Calculated properties

At the HSE06@PBE level, a (11-20) slab of trigonal AlGaInP3 in P3m1, trigonal (slab thickness = 7.9 Å) shows an IP of 5.91 eV.
According to PBEsol, a (100) slab of tetragonal Bi2O2Se in I4/mmm, tetragonal (slab thickness = 3.9 Å) has an IP of 4.99 eV. When Bi2O2Se (I4/mmm) is measured, the ionisation energy is 5.1 eV (n-type, valence band level).
According to MACE-MPA-0 (machine-learned potential), a neutral Sn-on-Se antisite defect (Sn_Se) in stannite-type SnHgCu2Se4 (supercell size: 32 atoms, reference: pure elements) has a formation energy E_f of 1.11 eV.
According to PET-OMat-S (machine-learned potential), PbSb2O6-type SrSb2O6 has a volume of 15.1 Å3/atom. As measured, it has a volume of 14.35 Å³/atom (294 K, diffraction).
At the MS2 level, monoclinic Zn5CdSe5Te in Cm, monoclinic (remark: doubtful: it includes the strain energy of another functional's geometry) shows an E_form of -0.59 eV per atom.
At the PBEsol level, the neutral H interstitial (H_i) in orthorhombic Sn3SiO8 in Cmmm, orthorhombic (24-site supercell) shows a theoretical widest gap in the density of states around E_F of 1.216 eV and a theoretical gap between the highest occupied and lowest unoccupied levels of 0.000 eV.
According to r2SCAN, the (100) surface of LaPd2Ge2 in I4/mmm (6.5 Å film) has an average distance from each atom to its closest neighbor of 2.618 angstrom, a slab thickness between the outermost nuclei of 4.612 angstrom and a smallest interatomic separation of 2.436 angstrom.
According to HSE06@PBE, a (100) slab of tetragonal SnSiO4 in P-42_1m, tetragonal (slab thickness = 9.1 Å) has a theoretical band-gap energy of 3.59 eV.
According to PBEsol+D3, Ge incorporated on the P sublattice (Ge_P) in rhombohedral Zn2PI in R3m, rhombohedral (1 out of 7) (remark: doubtful: the moment doesn't fit the electron count, so bands are partly filled on this k-mesh) has a net spin magnetic moment per cell of 0.535 μ_B and a maximum atom-resolved spin moment of 0.133 μ_B.
At the r2SCAN level, orthorhombic Zn2BeF6 in C222, orthorhombic shows a volume of 18.5 Å3/atom.
At the MACE-MPA-0 (machine-learned potential) level, Mg incorporated on the Ag sublattice (Mg_Ag) (site 1 of 2) in orthorhombic Ag3Cl2Br in Immm, orthorhombic (1 out of 15) shows a substitution energy of -2.81 eV.
According to r2SCAN, low quartz (SiO2) (remark: doubtful: it includes the strain energy of another functional's geometry) has an E_form of -3.06 eV per atom. Experiment gives it a formation enthalpy of -910.4 kJ/mol (α-quartz, single crystal, 298 K).
According to PBEsol, the (001) surface of Ruddlesden-Popper Ba2PbO4 in I4/mmm (19.9 Å film) has a surface energy γ of 0.60 J m⁻².
According to LDA, a (001) slab of cubic CdO in Fm-3m, cubic (slab thickness = 16.3 Å) has an average distance from each atom to its closest neighbor of 2.324 angstrom, a slab thickness between the outermost nuclei of 13.98 angstrom and a smallest interatomic separation of 2.317 angstrom.
According to PBE, orthorhombic Cd2ZnS3 in Cmc2_1, orthorhombic has an orientationally averaged electronic relative permittivity ε_r,∞ of 6.045 and a direction-averaged n(0) of 2.459.
At the PBE+D3(BJ) level, Ge incorporated on the Ga sublattice (Ge_Ga) in trigonal GaIn3As2Sb2 in P3m1, trigonal (1 out of 4) shows a theoretical gap between the highest occupied and lowest unoccupied levels of 0.000 eV.